Within DFT (PBE), a two-dimensional crystal of CoNiO4 is found to have a density of states within about 0.2 eV of the Fermi level of 0.419 states/eV per atom, a spin polarisation near the Fermi level of -94.21 % and a largest spin moment on one atom of 0.757 μB.
Ba2InSbSe5 (space group Cmc21) (+0.75% uniaxial strain along [001]) was studied in SevenNet-0+D3(BJ) (machine-learned potential), where its volume equals 29.9 Å³ per atom. Experimentally, unstrained Ba2InSbSe5 (Cmc21) has a volume of 29.56 Å³/atom (153 K, diffraction).
Within DFT (PBEsol), FeB-type YPt (space group Pnma) is found to have a volume of 21.4 Å³ per atom.
Hf2ZrGeSi2N8 (space group C2) (+2% uniaxial strain along [010]) was studied in DFT (PBEsol), where its energy relative to the unstrained cell equals 2.528 meV/atom and its uniaxial stress, positive in tension equals 3.490 GPa.